Calculated properties

GFN1-xTB (tight binding) predicts that Ti3CN2 (C2/m) (C2/m order) has a shear modulus (Hill average) of 116.3 GPa, a Young's modulus (Hill average) of 301.4 GPa, a highest zone-centre vibration of the computed cell of 553.3 cm⁻¹, an energy relative to the C2/c order of 2.522 meV/atom, a Poisson's ratio (Hill average) of 0.296 and a longitudinal speed of sound in a polycrystal of 8.625 km/s. DFT (PBEsol) gives zinc blende SnC a shear modulus (Hill average) of 87.45 GPa, a Young's modulus (Hill average) of 215.7 GPa, an elastic constant C11 of 209.6 GPa, an elastic constant C12 of 97.33 GPa and an elastic constant C44 of 117.7 GPa. DFT (PBEsol) predicts that diamond cubic Si has a shear modulus (Hill average) of 61.22 GPa, a Young's modulus (Hill average) of 150.8 GPa, an elastic constant C11 of 156.2 GPa, an elastic constant C12 of 62.37 GPa and an elastic constant C44 of 73.18 GPa. Experiment gives Si (Fd-3m) a shear modulus of 66.6 GPa (isotropic aggregate from single-crystal elastic data), a Young's modulus of 160 GPa (roughly), a C11 of 165.77 GPa (diamond structure, 298 K), a C12 of 64 GPa (single crystal, 300 K) and a C44 of 79.56 GPa (cubic, single crystal). PET-OMAD-S (machine-learned potential) predicts that SnZnSeTe (R3m) has a shear modulus (Hill average) of 19.56 GPa, a Young's modulus (Hill average) of 51.78 GPa, an elastic constant C11 of 79.12 GPa, an elastic constant C12 of 44.71 GPa, an elastic constant C13 of 30.08 GPa and an elastic constant C33 of 74.78 GPa. PET-MAD-S 1.6 (machine-learned potential) gives W2MoSe9 (Cmmm) a shear modulus (Hill average) of 23.55 GPa, a Young's modulus (Hill average) of 62.98 GPa, a Poisson's ratio (Hill average) of 0.337, a longitudinal speed of sound in a polycrystal of 4.312 km/s, a transverse speed of sound in a polycrystal of 2.137 km/s and an elastic Debye temperature of 226.1 K. PET-MAD-S 1.6 (machine-learned potential) predicts that rock salt HfC has a shear modulus (Hill average) of 176.5 GPa, a Young's modulus (Hill average) of 417.7 GPa, an elastic constant C11 of 494.1 GPa, an elastic constant C12 of 82.85 GPa and an elastic constant C44 of 159.3 GPa. In experiments on it, the shear modulus is 179 GPa (ceramic, 298 K, self-bonded sintered compact), the Young's modulus is 460 GPa, the C11 is 500 GPa, the C12 is 114 GPa (B1 NaCl, 298 K) and the C44 is 180 GPa. DFT (PBEsol) gives double perovskite Ba2ScNbO6 (Fm-3m) a shear modulus (Hill average) of 98.61 GPa, a Young's modulus (Hill average) of 245.6 GPa, a Poisson's ratio (Hill average) of 0.245, a longitudinal speed of sound in a polycrystal of 6.892 km/s and a transverse speed of sound in a polycrystal of 4.005 km/s. MACE-MPA-0 (machine-learned potential) predicts that CuAl3 (P4/mmm) has a shear modulus (Hill average) of 26.80 GPa, a Young's modulus (Hill average) of 73.76 GPa, an energy relative to the Cmmm structure of -54.72 meV/atom, a Poisson's ratio (Hill average) of 0.376, a longitudinal speed of sound in a polycrystal of 5.824 km/s and a transverse speed of sound in a polycrystal of 2.594 km/s.